Compound	Space group	Case	Method	Remark	Result	experiment
Co2NiPtZr8	P422	-	PET-OMat-S (machine-learned potential)	-	formation energy per atom -0.4 eV/atom	-
gamma-Si3N4	Fd-3m	-	TASK	-	calculated VBM–CBM gap 4.9 eV	band gap = 4.8 eV (cubic spinel, powder, soft X-ray absorption and emission spectroscopy)
CoNi2Pd	P4/mmm	-	PBEsol+DMFT	-	largest long-lived d-shell local moment in the paramagnetic state 1.710 Bohr magnetons; maximum instantaneous local moment of a d shell 1.917 Bohr magnetons	-
Zr4GaGeC2	P-6m2	on the lattice of Zr4GaSnC2	HSE06	-	calculated VBM–CBM gap 0.0 eV	-
RhCo3Zn4	P4/mmm	-	PBEsol+SOC	-	magnetic moment per atom 0.3 μB per atom	-
B4P3Sb	Amm2	+1.5% uniaxial strain along [100], other dimensions held	PBE0	-	calculated VBM–CBM gap 1.9 eV	-
AgCa2	I4/mmm	-	PBEsol	-	atomic volume 29 Å³/atom	-
GeLi2STe2	P3m1	-	PBEsol	-	softest optical mode frequency at q = 0 (negative if unstable) 47.47 cm-1	-
ordered Ga0.25Al0.75As0.75P0.25	Pmm2	-	mBJ	-	calculated smallest direct gap 2.144 eV	-
GaTi3Zn2	P4/mmm	+1.5% biaxial strain in the (001) plane	r²SCAN+SOC	-	density of states within about 0.2 eV of the Fermi energy 0.906 states/eV per atom; total energy per atom referenced to zero strain 2.306 meV per atom; average in-plane stress (tensile positive) 1.347 GPa	-
HgS3Zn2	Imm2	-	PET-OMAD-S+D3(BJ) (machine-learned potential)	-	atomic volume 20 Å³/atom	-
Hf2IrMg	Fm-3m	-	HSE06	-	density of states within about 0.2 eV of the Fermi energy 0.809 states/eV per atom; Fermi velocity averaged over the Fermi surface 2.959 10⁵ m/s	-
wurtzite BeO	P63mc	-1.5% biaxial strain in the (11-20) plane	PBEsol	-	total energy per atom referenced to zero strain 5.289 meV per atom; average in-plane stress (tensile positive) -7.617 GPa	-
Ag2GaY2	Cmmm	-	LDA	-	density of states within about 0.2 eV of the Fermi energy 0.746 states/eV per atom	-
HfW	Fd-3m	-	PET-OMAD-S (machine-learned potential)	-	softest optical mode frequency at q = 0 (negative if unstable) 108.7 cm-1	-
NiPt2	I4/mmm	-	PET-OMat-S (machine-learned potential)	without LO-TO splitting	ω_max(Γ) 238 cm-1	-
Ge4PdPt	P4/mmm	on the lattice of PtPdSn4	HSE06	without LO-TO splitting	ω_max(Γ) 123 cm-1	-
zircon-type O4ScV	-	at 2 GPa	HISS	without LO-TO splitting	ω_max(Γ) 1006 cm-1	O4ScV (I41/amd) at ambient pressure: highest zone-centre phonon = 914.2 cm⁻¹ (powder, Raman)
HfAuCuIn	F-43m	-	mBEEF	-	density of states within about 0.2 eV of the Fermi energy 0.316 states/eV per atom; Fermi velocity averaged over the Fermi surface 7.425 10⁵ m/s	-
CsNaHgTe2	I-4m2	-	DD-RSH-CAM	-	calculated VBM–CBM gap 1.4 eV	-
AuCa2NRh	P4/mmm	-	PBEsol	-	product of resistivity and electron mean free path in the ab plane 35.24 10⁻¹⁶ Ω m²; c-axis resistivity–mean free path product 6.467 10⁻¹⁶ Ω m²; ν_VRH 0.277; aggregate compressional wave velocity VP 4.631 km s⁻¹; speed of sound (shear waves, polycrystal) 2.571 km s⁻¹; θD from the mean sound velocity 322.8 K	-
Be3Hg3Se4Te2	P3m1	-	PET-MAD-S 1.6 (machine-learned potential)	-	softest optical mode frequency at q = 0 (negative if unstable) 20.01 cm-1	-
Cu2ScZr	P4mm	-	HSE06	-	θD from the mean sound velocity 331.8 K	-
B-Nb2O5	C2/c	-	vdW-DF3-opt1	-	calculated VBM–CBM gap 2.6 eV	Nb2O5 (phase not stated): band gap = 3.49 eV (approximate)